- Cd4ZnSe5 (Cm): PBEsol calculated electronic band gap 0.56 eV
- CaSi4 (Fmmm): MACE-MPA-0 (machine-learned potential) (remark: doubtful) G_Hill 20.06 GPa, E_Hill 55.15 GPa, frequency of the highest optical mode at Γ in the computed cell 295.2 cm-1, Hill-averaged Poisson ratio 0.375, vL (polycrystal) 6.037 km/s, transverse elastic wave velocity in the polycrystal 2.702 km/s
- PbSnSTe(11-20) slab (R3m), t_film = 8.6 Å: PBE E_vac − E_VBM 4.36 eV
- Co2IrPtNi4Si8 (Pm): PBE electronic DOS in a window of about ±0.4 eV centered on the Fermi energy 0.320 states/eV per atom, alloy formation enthalpy from the P21/m parent compounds CoPtNi2Si4 and CoIrNi2Si4 -1.058 meV/atom
- MnP-type PtGe (Pnma): PBEsol unit-cell edge length a 5.740 Å, unit-cell parameter b 3.710 Å, cell length c 6.073 Å, density 13.75 g/cm^3, mean nearest-neighbour distance 2.487 Å, shortest interatomic distance 2.487 Å; vs expt.: a = 5.732, b = 3.701, c = 6.088 Å (diffraction, on the paper's own axes)
- Na3Sc3Ag6As4P2 (P321): PBE cell volume per atom 19.6 Å3/atom
- Co (Fm-3m), (001) surface, 13.9 Å film: r²SCAN vacuum work function 4.39 eV; vs expt.: Co (fcc, Fm-3m): work function = 5 eV
- PdTe2 (Pa-3), Cu substituting for Pd, 1 in 8: PBE calculated E_LUMO − E_HOMO 0.000 eV
- Ca2NH(11-20) slab (P-3m1), t_film = 5.3 Å: PBEsol+D3 E_vac − E_VBM 2.62 eV
- monoclinic LaTaO4 (P21/c): LDA cell volume per atom 13.1 Å3/atom; vs expt.: volume = 13.58 Å³/atom (diffraction)
- Sr2MgReO6 (Fm-3m): PBE (remark: doubtful) electronic DOS in a window of about ±0.4 eV centered on the Fermi energy 0.321 states/eV per atom, near-EF spin polarization 58.66 %
- InGaO3(0001) slab (R-3), t_film = 9.4 Å: vdW-DF-C09 (remark: doubtful: it includes the strain energy of another functional's geometry) surface energy σ 1.44 J m-2